DFT results

With r²SCAN+rVV10, we obtain for the (001) surface of TaWN (space group P4/nmm) a specific surface energy of 1.9 J m⁻². Calculations on mercurous tungstate (space group C2/c, monoclinic) with HSE yield a computed minimum direct band gap of 3.14 eV, a computed Eg (with SOC) of 2.99 eV, a D_calc of 9.17 g cm⁻³ and an E_compound − E_competing phases of -30 meV atom⁻¹. Calculations on Al₄Gd₄O₁₁ (space group Pm, monoclinic) with r²SCAN+rVV10, with PBEsol's ε∞ yield a max. Gamma-point phonon frequency (incl. LO/TO splitting) of 753 cm⁻¹. With r²SCANh, we obtain for indium diiodide (space group Pnna, orthorhombic) an atomic volume of 45 A^3/atom. As measured, it has a volume of 42.98 Å³/atom (diffraction). With r²SCAN+U+rVV10, we obtain for Ba₂BrFeO₃ (space group P4/nmm, tetragonal) a G-modulus of 35 GPa and a Young's modulus (Y) of 88 GPa. With r²SCAN, we obtain for GaNV₂ MAX phase an atomic volume of 12 A^3/atom. With r²SCAN, we obtain for a (001) slab of TcTiW (space group Cmcm, orthorhombic) a workfunction of 4.6 eV. Calculations on BiMg₂O₄ (space group Fd3̄m, cubic) with r²SCAN yield a bulk modulus B of 134 GPa. Calculations on CuWO3F2 (space group P21/m) with Boltzmann equation in r²SCAN+U yield a relative contribution of phonon coherences to the lattice thermal conductivity at 300 K (BTE, r2SCAN+U) of 14.93 % and an average frequency-normalised phonon broadening at 300 K from r2SCAN+U Boltzmann transport calculations of 4.02 %. Calculations on CdPSbSr₂ (space group Cmc2₁, orthorhombic) with r²SCAN+rVV10 yield a bulk modulus B of 43 GPa. Calculations on double perovskite Ba₂MoNiO₆ (temperature: 300) with HSE yield a 4-phonon scattering normalised by total scattering for heat-transporting modes at 300 K (phonon Boltzmann equation, HSE06 hybrid DFT) of 8.0 % and a phonon mean free path at which the normalized cumulative κL reaches 0.5 (BTE with HSE06, T = 300 K) of 29.3 nm. With r²SCAN, we obtain for monoclinic indium tantalate an atomic volume of 12 A^3/atom. Experiment gives InTaO4 (P2/c) a volume of 11.98 Å³/atom (diffraction). With r²SCAN, we obtain for HfRh₂Sc (space group I4/mmm, tetragonal) an atomic volume of 17 A^3/atom. With r²SCAN, we obtain for PaAs (space group Fm-3m) an atomic volume of 24 A^3/atom. With HSE, we obtain for Mn3O2F4 (space group P42/mnm) a computed bandgap energy of 3.1 eV. Calculations on CuGa₃Mg₃ (space group C2/m, monoclinic) with r²SCAN yield a computed bandgap energy of 0.0 eV.